Simulation summary

Crystal & Symmetry & System & experiment & Functional & Result \\
\hline
PtMn & P4/mmm & - & a = 2.83, c = 3.66 Å (diffraction) & PBEsol & a-axis length 2.742 Å; length of lattice vector c 3.698 Å; theoretical density 14.94 g/cm^3; average nearest-neighbor distance ⟨dNN⟩ 2.679 Å; minimum first-shell distance around Mn 2.679 Å; first-shell Mn bond distance (max.) 2.742 Å \\
Ruddlesden-Popper Ba2ZrO4 & I4/mmm & - & a = 4.205, c = 13.587 Å (diffraction) & HSE06 & a-axis length 4.186 Å; length of lattice vector c 13.42 Å; theoretical density 6.070 g/cm^3; average nearest-neighbor distance ⟨dNN⟩ 2.249 Å; minimum first-shell distance around O 2.093 Å; first-shell O bond distance (max.) 2.109 Å \\
ZnN6 & C2 & at 2 GPa & - & r2SCAN & a-axis length 11.06 Å; unit cell dimension b 5.346 Å; length of lattice vector c 6.533 Å; theoretical density 2.752 g/cm^3; average nearest-neighbor distance ⟨dNN⟩ 1.281 Å; minimum first-shell distance around Zn 1.952 Å \\
V3PtB4 & Pmmm & +1.5% biaxial strain in the (001) plane & - & r2SCAN & a-axis length 3.020 Å; unit cell dimension b 3.155 Å; length of lattice vector c 8.038 Å; theoretical density 8.480 g/cm^3; average nearest-neighbor distance ⟨dNN⟩ 1.995 Å; minimum first-shell distance around Pt 2.247 Å \\
Cu2SiSe3 & Cc & - & a = 6.669, b = 11.797, c = 6.633 Å (single crystal, single-crystal X-ray diffraction, on the paper's own axes), density = 5.15 g/cm³ (β, monoclinic) & r2SCAN & a-axis length 6.678 Å; unit cell dimension b 11.73 Å; length of lattice vector c 6.680 Å; theoretical density 5.247 g/cm^3; average nearest-neighbor distance ⟨dNN⟩ 2.321 Å; β angle of the conventional unit cell 108.5 degrees \\
InSnO3 & P-31m & biaxially strained by -0.8% in the (0001) plane & - & r2SCAN & a-axis length 5.446 Å; length of lattice vector c 6.645 Å; theoretical density 5.478 g/cm^3; average nearest-neighbor distance ⟨dNN⟩ 2.017 Å; minimum first-shell distance around O 1.981 Å; first-shell O bond distance (max.) 2.160 Å \\
Lu2NBi & P4/nmm & - & - & r2SCAN & a-axis length 4.430 Å; length of lattice vector c 8.882 Å; theoretical density 10.91 g/cm^3; average nearest-neighbor distance ⟨dNN⟩ 2.440 Å; minimum first-shell distance around N 2.160 Å; first-shell N bond distance (max.) 2.309 Å \\
BaSrCo4O8 & P-3 & - & - & PBEsol & a-axis length 5.259 Å; length of lattice vector c 8.121 Å; theoretical density 5.026 g/cm^3; average nearest-neighbor distance ⟨dNN⟩ 1.936 Å; minimum first-shell distance around Sr 2.483 Å; first-shell Sr bond distance (max.) 2.483 Å \\